First-principles data

orthorhombic phosphorus (P) (Cmce) (at 1 GPa) was studied in DFT-LDA, where its atomic volume equals 16.8 Å³ per atom. In experiments on P (Cmce) at ambient pressure, the volume is 19.03 Å³/atom (293 K, diffraction).
A sheet of MnBiSbTe4 was studied in rSCAN, where its CBM depth below vacuum equals 4.06 eV.